DFT results

We ran HSEsol on B2 TiZn [Pm-3m] (started as CsCl type) and found that its calculated E_gap is 0.00 eV. When MgZn2HgSe4 [Pmm2] (+0.5% biaxial strain in the (001) plane) is calculated with MACE-MPA-0 (machine-learned potential), the ΔE vs. the undeformed cell is 0.201 meV per atom and the average in-plane normal stress (+ tensile, − compressive) is 0.244 GPa. When ordered Mg0.375Cd0.125Zn0.5O [Pm, #6] is calculated with SevenNet-0+D3(BJ) (machine-learned potential), the average volume per atom is 12.5 A^3/atom. We ran PW91 on CuAu-ordered GaSb0.5As0.5 [P-4m2, #115] (remark: without LO-TO splitting) and found that its top zone-centre optical mode is 228 cm-1. We ran MACE-MPA-0 (machine-learned potential) on ordered Sn0.25Ge0.75Se0.75Te0.25 [P4/mmm, #123] and found that its G_Hill is 27.69 GPa, its Young's modulus E in the Hill approximation is 71.11 GPa, its elastic stiffness coefficient c11 is 141.1 GPa, its elastic stiffness coefficient c12 is 12.18 GPa, its elastic stiffness coefficient c13 is 12.30 GPa and its elastic stiffness coefficient c33 is 137.9 GPa. When Ti3NbO8 [Cmmm, #65] is calculated with DFT (PBEsol), the formation energy per atom is -3.03 eV per atom. When a sheet of Sb2Te3 (-2% biaxial strain in its plane) is calculated with r2SCAN meta-GGA, the electron affinity is 3.87 eV. We ran optB88-vdW on corundum-type In2O3 [R-3c] (remark: doubtful: it includes the strain energy of another functional's geometry) and found that its formation energy per atom is -1.79 eV per atom. Measurements on it find a formation enthalpy of -925.92 kJ/mol, or -1.9193 eV/atom (α, 298 K). We ran DFT (PBEsol) on ordered MgSe0.25Te0.75 [P-4m2, #115] and found that its average volume per atom is 31.4 A^3/atom. When ordered CdSe0.4Te0.6 [R3m, #160] is calculated with Stillinger-Weber (force field), the average volume per atom is 31.4 A^3/atom. We ran DFT-LDA on rhombohedral antimony (biaxially strained by -1% in the (0001) plane) and found that its ΔE vs. the undeformed cell is 2.087 meV per atom and its average in-plane normal stress (+ tensile, − compressive) is -0.928 GPa. When Fe2PtNi [R-3m] is calculated with SevenNet-0 (machine-learned potential) (remark: without LO-TO splitting), the top zone-centre optical mode is 312 cm-1. We ran DFT (PBE) on ordered Cd0.5Zn0.5Te [P3m1, #156] (biaxially strained by +0.5% in the (0001) plane) and found that its unit-cell parameter a is 4.518 Å, its c is 7.413 Å, its density is 5.486 g/cm^3, its mean nearest-neighbor separation is 2.727 Å, its min. Cd–1NN distance is 2.820 Å and its maximum first-shell Cd–neighbour separation r_max is 2.848 Å. When NbScBa2Se6 [Fm-3m, #225] is calculated with DFT (PBEsol), the average volume per atom is 26.7 A^3/atom. When TaNbN2 [P2/m] is calculated with LAK, the density of states within about 0.4 eV of the Fermi energy is 0.368 states/eV per atom. We ran LDA+U on double perovskite Ba2FeMoO6 [Fm-3m] (-0.75% uniaxial strain along [111]) and found that its net spin moment is 0.40 μB per atom. In experiments on unstrained Ba2FeMoO6 (Fm-3m), the saturation moment per atom is 0.36 μB (powder, SQUID magnetometry).